How well do first-principles methods describe LiLa4CuO8 (Cmmm)?

Volume: calculated: SevenNet-0+D3(BJ) (machine-learned potential) 12.89 Å³/atom; GGA-PBE 13.28 Å³/atom; DFT-LDA 12.42 Å³/atom; vdW-DF-cx 12.96 Å³/atom; HSE 12.94 Å³/atom; r²SCAN 13.05 Å³/atom; PET-MAD-S 1.6 (machine-learned potential) 12.87 Å³/atom | experiment: 12.96 Å³/atom (diffraction)